Simulation summary

crystal  space group  case  functional  result  lab value
O3RbW  Pm-3m  -  r2SCAN meta-GGA  E_f -2.22 eV atom⁻¹  -
CuF6NaNi  R3  -  r²SCAN+U  crystal density 4.01 g cm⁻³  -
F5O2Ti3  Immm  -  r2SCAN meta-GGA  calculated band-gap energy 0.00 eV  -
Br5CoFSn  P21  -  r2SCAN meta-GGA  crystal density 4.22 g cm⁻³; energy relative to the most stable decomposition products 26 meV atom⁻¹; cohesive energy 2.94 eV atom⁻¹  -
HfW7Os2  P4/mmm  -  r2SCAN meta-GGA  atomic volume 16.0 A^3/atom  -
N5Ta4  I4/m  -  r2SCAN meta-GGA  magnetic moment 0.00 μ_B/atom  -
CaF12Sb2  R-3  -  r²SCAN+rVV10  atomic volume 14.1 A^3/atom  -
MgO4TlV  P31c  -  r2SCAN meta-GGA  crystal density 4.72 g cm⁻³; cohesive energy 5.20 eV atom⁻¹  -
NaAgF4  C2/m  -  r2SCAN meta-GGA  atomic volume 13.5 A^3/atom  NaAgF4 (I4/mcm): volume 13.50 Å³/atom (diffraction)
Cs2TiS3  Cmcm  species: HgS ZnS, start: crystal  r²SCAN+rVV10  energy given off on taking up solid HgS 0 eV per formula unit of HgS; first-step gravimetric HgS capacity 0.0 %; energy given off on taking up solid ZnS 0.03 eV per formula unit of ZnS; first-step gravimetric ZnS capacity 23.8 %  -
CsFe2Se3  Cmcm  -  r2SCAN meta-GGA  calculated band-gap energy 1.34 eV  -
KO4PbV  Pnma  -  r2SCAN meta-GGA  atomic volume 16.1 A^3/atom  -
LiNbO3-type FeScO3  R3c  -  r²SCAN+U  crystal density 4.54 g cm⁻³  -
BeLa2P4  I-42d  -  DD-r²SCANH with spin-orbit coupling  DD-r²SCANH direct–fundamental gap difference E_g,dir − E_g 0.22 eV  -
O2Pb  P-3m1  -  HSE06+D3  magnetic moment 0.00 μ_B/atom  -
LiNi2FeO4  P2/m  -  r²SCAN+U  magnetic moment 0.62 μ_B/atom  -
ZnHfO3  R3c  -  r²SCANh  atomic volume 11.5 A^3/atom  -
LuMn2  Cmcm  double counting: fixed, kelvin: 600  PBEsol+DMFT at 600 K with a fixed double counting, paramagnetic  DMFT bandgap E_g in the PM phase 0.0 eV; maximum persistent local moment μ_loc (one Cartesian component, paramagnetic DMFT) 3.0 Bohr magnetons; largest unscreened (instantaneous) local moment along one axis within DMFT 3.30 Bohr magnetons  -
Cd3LiRbS4  Cm  -  r2SCAN meta-GGA  E_f -1.03 eV atom⁻¹  -
Fe2MgO4  R3m  -  r2SCAN meta-GGA  calculated band-gap energy 0.62 eV  -
Ca2MnSbO6  P21/c  -  r2SCAN meta-GGA  calculated minimum vertical gap between the valence and conduction bands 0.31 eV  -
CoSi3Y  Cmcm  -  r2SCAN meta-GGA  magnetic moment 0.00 μ_B/atom  -
FLiNi4O4  I4/mmm  element: Li  r²SCAN+U  mean binding energy of lithium in the compound 4.56 eV atom⁻¹; average voltage for complete lithium deintercalation 4.56 V; Li-induced volumetric strain with respect to the empty framework 3.2 %; energy above the convex hull of competing phases for the host emptied of all lithium 94 meV atom⁻¹; V_avg for complete Li removal 4.56 V  -
CeGa2Ru3  P6/mmm  -  r2SCAN meta-GGA  E_f -0.36 eV atom⁻¹  -